Simulation summary

| formula | symmetry | case | method | remark | result | observed |
|---|---|---|---|---|---|---|
| InBNP | P3m1 | - | DFT (PBEsol) | without LO-TO splitting | ω_max(Γ) 928 cm^-1 | - |
| Cs4HgNi3F12 | R-3m | - | PET-OMat-S (machine-learned potential) | without LO-TO splitting | ω_max(Γ) 444 cm^-1 | - |
| YVN2Br2 | R3m | - | PET-OMAD-S+D3(BJ) (machine-learned potential) | - | volume 16.9 Å^3/atom | - |
| TaO₂Br (tantalum dioxide bromide) | P4/mmm | - | DFT (PBEsol) | - | volume 19.3 Å^3/atom | - |
| SbInSe₂Te | R3m | - | r2SCAN+D3(BJ) | - | computed band-gap energy 0.23 eV | - |
| Ba2TiSnO6 | P4/mmm | -3% biaxial strain in the (110) plane, other dimensions held | PET-MAD-S 1.6 (machine-learned potential) | - | E_strained − E_unstrained 33.10 meV per atom; mean in-plane stress σ_∥ (positive = tensile) -14.14 GPa | - |
| ordered MoS₁.₅Se₀.₅ | P3m1 | - | rev-vdW-DF2 | - | computed band-gap energy 0.00 eV | MoS1.5Se0.5 (alloy, P63/mmc): optical gap = 1.79 eV (1 layer, photoluminescence) |
| GaAlIn₂N₃As | Cm | - | PBEsol+D3(BJ) | doubtful: it includes the strain energy of another functional's geometry | enthalpy of formation -0.29 eV per atom | - |
| ordered Sn₀.₀₆₂₅Ge₀.₀₆₂₅Si₀.₈₇₅ | P4̄2m | uniaxial strain ∥ [001]: +1.5% | DFT (r2SCAN) | - | E_strained − E_unstrained 1.918 meV per atom; σ (uniaxial, tension positive) 1.943 GPa | - |
| CeOS | F4̄3m | - | DFT-LDA | doubtful | total (electronic + ionic) dielectric constant 54.2 | - |
| InCoNi | P3m1 | - | LAK | - | average DOS within approximately ±0.2 eV of the Fermi level 0.692 states/eV per atom; spin polarization around the Fermi energy -50.40 %; largest local magnetic moment (spin contribution) 2.105 Bohr magnetons | - |
| cubic dirubidium telluride | - | - | DFT (PBEsol) | - | volume 49.9 Å^3/atom | - |
| Ti2CdPb | Pmmm | +0.75% biaxial strain in the (001) plane | PET-OMAD-S (machine-learned potential) | - | lowest zone-centre optic mode frequency (negative when imaginary) 70.06 cm^-1 | - |
| T′-lanthanum copper oxide | I4/mmm | - | WC | doubtful | average DOS within approximately ±0.2 eV of the Fermi level 0.171 states/eV per atom | - |
| VSi5C6 | P3m1 | spins alternating (0001) planes | DFT-LDA | - | average DOS within approximately ±0.4 eV of the Fermi level 0.185 states/eV per atom; largest local magnetic moment (spin contribution) 0.007 Bohr magnetons | - |
| ordered Cd₀.₅Zn₀.₅S₀.₅Se₀.₅ | P3m1 | (0001) biaxial strain, ε_∥ = +2%, ε_⊥ = 0 | HSE06@PBE | - | computed minimum direct band gap 1.408 eV | Cd0.5Zn0.5S0.5Se0.5 (wurtzite, P63mc): band gap = 2.45 eV (film, 300 K, optical transmission) |
| FeNa₄O₃ | Cc | spin polarization neglected | DFT (r2SCAN) | - | computed minimum direct band gap 0.641 eV | - |
| CaSrSn2O6 | P4/mmm | - | DFT (PBEsol) | - | computed band-gap energy 1.48 eV | - |
| double perovskite RuLa₂LiO₆ | - | (010) in-plane biaxial strain of -2.25% | DFT (PBE) | - | volume 12.5 Å^3/atom | unstrained RuLa2LiO6 (P21/c): volume = 12.20 Å³/atom (diffraction) |
| A15 trimolybdenum silicide | - | (110) in-plane biaxial strain of -2% | DFT (PBE) | doubtful | average DOS within approximately ±0.2 eV of the Fermi level 0.420 states/eV per atom | - |
| NiTi₃Si₄ | Pm | uniaxial strain ∥ [001]: +1.5% | DFT (r2SCAN) | - | average DOS within approximately ±0.2 eV of the Fermi level 0.569 states/eV per atom | - |
| Pd₃Rb₂Te₄ | Fddd | - | DFT (PBEsol) | - | enthalpy of formation -0.61 eV per atom | - |
| CuCo | P6̄m2 | (112̄0) biaxial strain, ε_∥ = -2.4%, ε_⊥ = 0 | DFT-LDA | - | magnetization M 0.67 Bohr magnetons per atom | - |
| thortveitite-type indium digermanate | C2/m | - | PBE0@PBE | - | computed minimum direct band gap 4.185 eV | band gap = 4.43 eV |